ScCu2Zn (P4/mmm) (P4/mmm order with 67% unlike pairs) was studied in r²SCAN, where its density equals 6.535 g/cm³ and its mean distance to the nearest neighbour equals 2.733 Å.
Within PBEsol, ordered Sr₀.₅Ca₀.₅Ti₂O₅ (P1) (-2% (100) biaxial strain) is found to have a calculated smallest direct gap of 2.915 eV.
MnCoPd2Ni2 (P2/m) was studied in PBEsol, where its longitudinal speed of sound in a polycrystal equals 5.301 km/s, its transverse speed of sound in a polycrystal equals 2.679 km/s and its elastic Debye temperature equals 387.6 K.
Within r2SCAN+D3(BJ), monoclinic benzene (C₆H₆) (at 3 GPa) is found to have a volume of 7.7 Å³ per atom. In the lab, C6H6 (P21/c) at ambient pressure shows a volume of 8.31 Å³/atom (120 K, diffraction).
Al2 In4 N5 Sb1 (P3m1) was studied in r2SCAN+rVV10, where its density of states within about 0.4 eV of the Fermi level equals 0.118 states/eV per atom.
Within HSE06, Cd2IrO4 (P2/m) (on the lattice of Mn2IrO4) (remark: doubtful) is found to have a calculated band gap of 0.33 eV.
Cu3 O5 Sr2 (Cmmm) (+1% (010) biaxial strain) was studied in MACE-MPA-0 (machine-learned potential), where its volume equals 13.8 Å³ per atom.
C₈H₄N₂Se₂ (P2₁/c) (cell parameters taken from C₈H₄N₂S₂) was studied in GW (G0W0 from r2SCAN), where its calculated band gap equals 4.68 eV.
Within SCAN, LaYAl2O6 (P4/mmm) is found to have a calculated band gap of 3.69 eV.
Within PET-OMat-S+D3(BJ) (machine-learned potential), ordered Ba₀.₅Sr₀.₂₅Ca₀.₂₅S (Imma) is found to have a transverse speed of sound in a polycrystal of 2.798 km/s and an elastic Debye temperature of 302.7 K.
iron antimonate (FeSbO₄) (I4₁md) (FM spin arrangement) was studied in HSE06, where its calculated band gap equals 1.98 eV.
Within HSE06+BSE, Be1 Se4 Zn3 (P4̄3m) (+1.5% axial strain in the [001] direction) is found to have a refractive index at 589 nm with excitons of 2.850.
Within PBEsol, Au1 La3 O6 (P2/m) is found to have a mean electron effective mass of 1.42 electron masses.
Within PET-OMAD-S (machine-learned potential), Al2 La1 Si2 (P4/mmm) is found to have a shear modulus (Hill average) of 39.35 GPa, a Young's modulus (Hill average) of 102.3 GPa, an elastic constant C11 of 129.2 GPa, an elastic constant C12 of 51.43 GPa, an elastic constant C13 of 67.19 GPa and an elastic constant C33 of 139.5 GPa.
Within PBEsol, Ga3PBi2 (P4/mmm) is found to have a volume of 21.7 Å³ per atom.
Within PBEsol+DMFT, Fe5Co4Ni (P4/m) (+3% shear strain between [100] and [001]) is found to have a largest lasting moment of a d shell in the paramagnet of 2.309 μB and a largest instantaneous moment of a d shell of 2.612 μB.
Mn1 Ni8 Pd1 Pt2 (Amm2) was studied in PBEsol, where its net magnetic moment equals 0.77 μB per atom.
Within HSE06, O1 Se2 V1 Y1 (C2/m) (FM spin arrangement) is found to have a net magnetic moment of 0.40 μB per atom.
Rb2 S4 Sn2 Sr1 (C2/m) (-1% (001) biaxial strain) was studied in HSE06, where its longest distance from S to its first shell of neighbours equals 3.285 Å and its strain normal to the (001) plane equals 0.495 %.
Within AM05, Cd1 O4 Rb2 Ti1 (I4̄) (remark: doubtful) is found to have a hole mass (harmonic mean over directions) of 3.703 m_e.
Cs2 H2 Te1 (C2/c) was studied in MS-PBEl, where its mean electron effective mass equals 0.64 electron masses.
chalcopyrite magnesium silicon arsenide (-4.5% (100) biaxial strain) was studied in PBEsol, where its median energy of the optical transitions equals 3.953 eV, its energy relative to the unstrained cell equals 28.48 meV/atom and its mean in-plane stress, positive in tension equals -4.481 GPa.
Within optB88-vdW, Cd1 K2 Pb1 (Cmcm) (remark: without LO-TO splitting) is found to have a highest zone-center phonon frequency of 156 cm⁻¹.
Within r²SCAN, ZnAlPSe (R3m) is found to have a lattice constant a of 3.924 Å, a lattice constant c of 19.34 Å, a density of 3.909 g/cm³ and a mean distance to the nearest neighbour of 2.371 Å.
TaNi (Pnma) was studied in PBEsol (remark: without LO-TO splitting), where its highest zone-center phonon frequency equals 277 cm⁻¹.
Fe5 Si1 Sn2 (Cmmm) was studied in PBEsol (remark: not the ground state), where its volume equals 12.5 Å³ per atom.
Al4 As3 In2 N3 (P3m1) (strained +1.5% in shear between [0001] and [11̄00]) was studied in rMS-RPBEl, where its density of states within about 0.4 eV of the Fermi level equals 0.081 states/eV per atom.
Within PBEsol, F5 Ga1 Sn1 (Immm) is found to have a formation energy of -2.42 eV per atom.
Nb1 S3 Se5 W3 (P3m1) (-2% (0001) biaxial strain) was studied in rev-vdW-DF2, where its calculated band gap equals 0.00 eV.
Within HISS+SOC, NiAs-type platinum monobismuthide (P6₃/mmc) is found to have a volume of 22.4 Å³ per atom. In the lab, PtBi (P63/mmc) shows a volume of 22.13 Å³/atom (diffraction).
Al1 Bi1 Ga2 N4 (I4̄) was studied in HSE06, where its calculated smallest direct gap equals 1.948 eV.
BeZnTe2 (Pna21) was studied in TASK (remark: doubtful), where its mean electron effective mass equals 0.50 electron masses.